DFT-PBEsol gives Mg$_2$LaTaO$_6$ in R$\bar{3}$ (biaxially strained by -2% in the (0001) plane) a lattice constant a of 5.455 Å, a lattice constant c of 14.49 Å, a density of 6.197 g/cm³, a mean distance to the nearest neighbour of 2.026 Å, a shortest distance from La to its first shell of neighbours of 2.375 Å and a longest distance from La to its first shell of neighbours of 2.375 Å.

Experimentally, NbNO (P21/c) has a = 4.97, b = 5.033, c = 5.193 Å (298 K, X-ray diffraction, on the paper's own axes). DFT-PBE predicts that baddeleyite-type NbNO in P21/c (-1.5% uniaxial strain along [001]) has a lattice constant a of 5.009 Å, a lattice constant b of 5.068 Å, a lattice constant c of 5.134 Å, a density of 6.357 g/cm³, a mean distance to the nearest neighbour of 2.011 Å and a shortest distance from Nb to its first shell of neighbours of 1.992 Å.

DFT-PBE gives PbGe$_2$SiS$_5$ in Cm a lattice constant a of 11.97 Å, a lattice constant b of 5.430 Å, a lattice constant c of 8.678 Å, a density of 4.342 g/cm³, a mean distance to the nearest neighbour of 2.365 Å and a β of the conventional cell of 132.8 °.

DFT (r2SCAN) gives Mg5Zn2O7 in C2/m a lattice constant a of 9.457 Å, a lattice constant b of 4.221 Å, a lattice constant c of 6.672 Å, a density of 4.588 g/cm³, a mean distance to the nearest neighbour of 2.098 Å and a β of the conventional cell of 98.03 °.

DFT (r2SCAN) gives TiIrCo$_2$ in P4/mmm (biaxially strained by +1% in the (110) plane) a lattice constant a of 3.669 Å, a lattice constant c of 3.701 Å, a density of 11.93 g/cm³, a mean distance to the nearest neighbour of 2.574 Å, a shortest distance from Co to its first shell of neighbours of 2.574 Å and a longest distance from Co to its first shell of neighbours of 2.615 Å.

DFT-PBEsol predicts that In$_3$Ag$_5$O$_4$ in C2/m (external pressure of 12 GPa) has a lattice constant a of 9.630 Å, a lattice constant b of 6.049 Å, a lattice constant c of 7.412 Å, a density of 8.143 g/cm³, a mean distance to the nearest neighbour of 2.203 Å and a shortest distance from O to its first shell of neighbours of 2.063 Å.

rev-vdW-DF2 gives SnZnO$_2$ in Pm (external pressure of 1.5 GPa) a lattice constant a of 4.380 Å, a lattice constant b of 3.303 Å, a lattice constant c of 5.191 Å, a density of 5.223 g/cm³, a mean distance to the nearest neighbour of 1.958 Å and a shortest distance from O to its first shell of neighbours of 1.910 Å.

DFT-PBE gives HfSi$_5$C$_4$Ge$_2$ in Pmm2 a lattice constant a of 3.381 Å, a lattice constant b of 3.393 Å, a lattice constant c of 15.11 Å, a density of 4.907 g/cm³, a mean distance to the nearest neighbour of 2.055 Å and a shortest distance from Ge to its first shell of neighbours of 2.303 Å.

DFT (r2SCAN) predicts that Ba$_3$WO$_6$ in R$\bar{3}$ (biaxially strained by +1.6% in the (0001) plane) has a lattice constant a of 10.49 Å, a lattice constant c of 11.80 Å, a density of 6.134 g/cm³, a mean distance to the nearest neighbour of 2.154 Å, a shortest distance from W to its first shell of neighbours of 1.948 Å and a longest distance from W to its first shell of neighbours of 1.957 Å.

DFT-PBE predicts that InGaPSb in P3m1 (-2% biaxial strain in the (0001) plane) has a lattice constant a of 4.188 Å, a lattice constant c of 7.242 Å, a density of 5.092 g/cm³, a mean distance to the nearest neighbour of 2.571 Å, a shortest distance from Sb to its first shell of neighbours of 2.698 Å and a longest distance from Sb to its first shell of neighbours of 2.751 Å.

DFT-PBE gives SnGe in R-3m (+0.75% uniaxial strain along [11-20]) a lattice constant a of 4.391 Å, a lattice constant c of 21.47 Å, a density of 5.290 g/cm³, a mean distance to the nearest neighbour of 2.595 Å, a shortest distance from Ge to its first shell of neighbours of 2.501 Å and a longest distance from Ge to its first shell of neighbours of 2.695 Å.

DFT-PBE predicts that InGaAs$_2$ in R3m (biaxially strained by -4.5% in the (0001) plane) has a lattice constant a of 4.034 Å, a lattice constant c of 42.48 Å, a density of 5.564 g/cm³, a mean distance to the nearest neighbour of 2.514 Å, a shortest distance from Ga to its first shell of neighbours of 2.474 Å and a longest distance from Ga to its first shell of neighbours of 2.490 Å.